{"compound": "cubic RbBH₄", "space_group": "F4̄3m", "method": "PBE+D3", "G_iso [GPa]": 8.33, "isotropic Young's modulus [GPa]": 21.0, "isotropic transverse contraction ratio": 0.257, "single-crystal elastic constant C11 [GPa]": 35.5, "single-crystal elastic constant C12 [GPa]": 3.8, "single-crystal elastic constant C13 [GPa]": 3.8}
{"compound": "CsCl-type TiOs", "method": "HSEsol", "E_form [eV per atom]": -0.92}
{"compound": "LiBa₄Ga₅Se₁₂", "space_group": "P4̄2₁c", "method": "rVV10", "lattice constant a [Å]": 13.828, "c-axis lattice parameter [Å]": 6.599, "measured": "a = 13.591, c = 6.515 Å (93 K, diffraction)"}
{"compound": "Cs₄Ge(P₂Se₆)₂", "space_group": "Pca2₁", "system": "based on the r²SCAN-rVV10 crystal structure", "method": "HSE06 with spin-orbit coupling", "calculated Eg^dir [eV]": 2.09}